Computed values

Task: estimate the r2SCAN meta-GGA result for a (11-21)-oriented surface of Zn6Au4Ac (space group P-6m2).
Answer: work function 4.00 eV

Task: estimate the r²SCAN+rVV10 result for a (10-12)-oriented surface of Pb3CuY5 (space group P6_3/mcm).
Answer: work function 3.53 eV

Q: What does r2SCAN meta-GGA give for BiKO2 (space group C2/c)?
A: The atomic volume is 19.1 Å³/atom.
In experiments on it, the volume is 18.92 Å³/atom (diffraction).

Q: What does r²SCAN+rVV10, against HSE06's band edges give for Ni on Te's site in Te3SeO8 (space group P-1)?
A: The depth ΔE of the deepest defect level from the closer of Ec and Ev is 1.25 eV.

Q: What does HSE06 hybrid DFT give for tetragonal double perovskite WCdSr2O6 (space group I4/m)?
A: The calculated band gap Eg is 4.72 eV.

Task: estimate the r²SCAN+U result for KCrF3 (potassium chromium trifluoride) (space group I4/mcm).
Answer: density 3.35 g/cc and E_hull (compound itself excluded from the hull) 46 meV atom⁻¹

Q: What does r²SCAN+rVV10 give for permingeatite (Cu3SbSe4)?
A: The average sound velocity vm is 2.22 km s⁻¹, the longitudinal sound velocity along the fastest direction is 4.37 km s⁻¹, the slowest speed of sound in any crystal direction is 1.57 km s⁻¹, the acoustic impedance Z (polycrystal) is 24.2 MRayl and the minimum lattice thermal conductivity at 300 K (Cahill model) is 0.54 W/m·K.
In the lab, it shows a mean speed of sound of 2.256 km/s (polycrystal, 96.6% dense, 295 K, from measured longitudinal and transverse sound velocities).

Task: estimate the r²SCAN+rVV10 result for LaLiSb (space group P6_3/mmc).
Answer: maximum local moment m_max 0.19 Bohr magnetons, magnetisation μ0M 0.08 T, spin polarization ratio at the Fermi energy (absolute value) 5 % and E(lowest non-FM order) − E(FM) 4 meV per magnetic atom

Task: estimate the r2SCAN meta-GGA result for InZnPt6 (space group P4/mmm).
Answer: G-modulus 70 GPa and Young's modulus E 191 GPa

Q: What does r2SCAN meta-GGA give for NiZrSb (space group F-43m)?
A: The net magnetic moment μ is 0.00 μ_B/atom.

Q: What does r2SCAN meta-GGA give for Gd2HfS5 (space group Pnma)?
A: The atomic volume is 20.6 Å³/atom.

Task: estimate the r2SCAN meta-GGA result for a hydrogen interstitial in AlN (aluminum nitride).
Answer: binding energy of an extra hydrogen atom to the host lattice -2.97 eV, ΔV on adding one H atom 2.3 Å^3 and change in total cell magnetisation on addition of one hydrogen atom 1 Bohr magnetons

Task: estimate the HSE06 hybrid DFT result for ZnBi8La8Ca7Ba8O48 (space group C2/m).
Answer: calculated band gap Eg 3.62 eV

Q: What does r2SCAN meta-GGA give for the (010) surface of CrB-type LaGa (space group Cmcm)?
A: The work function is 2.48 eV.

Q: What does r²SCAN+U give for GaTiF6 (space group P-1)?
A: The formation energy from the elements is -3.30 eV/atom.

Task: estimate the HSE06 hybrid DFT result for BaLu2Te4 (space group Pnma).
Answer: calculated direct gap Eg^dir 1.33 eV

Task: estimate the r²SCAN+rVV10 result for a (101)-oriented surface of Fe5B6 (space group Cmmm).
Answer: γ_surf 2.29 J m⁻²

Task: estimate the r2SCAN meta-GGA result for K4(CO3)2·3H2O (space group C2/c).
Answer: density 2.22 g/cc, E_hull (compound itself excluded from the hull) -17 meV atom⁻¹ and E_coh per atom 4.33 eV/atom
Experiment gives K4(CO3)2·3H2O (C2/c) a density of 2.13 g/cm³ (monoclinic).

Q: What does HSE06 hybrid DFT give for CaSnO3 (calcium tin oxide) (space group Pnma)?
A: The calculated band gap Eg is 4.27 eV.
When CaSnO3 (Pnma) is measured, the optical gap is 4.44 eV (perovskite).

Q: What does r2SCAN meta-GGA give for langasite-type SnGa5La3O14?
A: The atomic volume is 13.3 Å³/atom.
Experimentally, it has a volume of 13.19 Å³/atom (diffraction).

Task: estimate the r2SCAN meta-GGA result for a (130)-oriented surface of V6SiC4 (space group Cmcm).
Answer: work function 4.38 eV

Task: estimate the r2SCAN meta-GGA result for the (110) surface of β-MgAgSb (space group P4/nmm).
Answer: work function 4.23 eV

Q: What does HSE06 hybrid DFT give for AgSrAsO4 (space group P2_1)?
A: The atomic volume is 14.9 Å³/atom.

Q: What does r²SCAN+U give for ScMn8Y7Te8O48 (space group P-1)?
A: The atomic volume is 12.3 Å³/atom.

Q: What does r2SCAN meta-GGA give for HoNiHg (space group P-62m)?
A: The G-modulus is 33 GPa and the Young's modulus E is 89 GPa.

Q: What does r²SCAN+rVV10 give for a (012)-oriented surface of ZnLaBaTe3 (space group Pnma) (remark: perhaps lowered by a distortion)?
A: The γ_surf is 0.51 J m⁻².

Task: estimate the an optimally tuned hybrid result for Li2O (lithia) (space group Fm-3m).
Answer: calculated band gap Eg 8.40 eV
When it is measured, the band gap is 8.0 eV.

Q: What does r2SCAN meta-GGA give for Ti3N2 (space group C2/m)?
A: The density is 5.05 g/cc, the E_hull (compound itself excluded from the hull) is 5 meV atom⁻¹, the E_coh per atom is 6.40 eV/atom and the electronic DOS g(EF) is 0.55 per eV per atom.

Task: estimate the r²SCAN+rVV10 result for CdHg2Se3 (space group Cc).
Answer: atomic volume 28.8 Å³/atom

Task: estimate the r²SCAN+rVV10 result for a (103)-oriented surface of ZnCuAgGeTe4 (space group I-4).
Answer: γ_surf 0.48 J m⁻²

Q: What does r2SCAN meta-GGA give for CuSi31B16P16 (space group C2)?
A: The density is 2.73 g/cc, the E_hull (compound itself excluded from the hull) is 81 meV atom⁻¹ and the E_coh per atom is 4.88 eV/atom.

Task: estimate the r2SCAN meta-GGA result for Li5NiNb6O18 (space group P3).
Answer: G-modulus 69 GPa and Young's modulus E 177 GPa